## 27R-SiC, under biaxial strain of +1.6% in the (0001) plane
DFT (r2SCAN) results
volume: 10.6 Å³ per atom
experiment: unstrained SiC (27-layer polytype, R3m): volume = 10.34 Å³/atom (diffraction)

## Cs₂Na₂HfTe₄ (C222)
MS0 results
volume: 44.8 Å³ per atom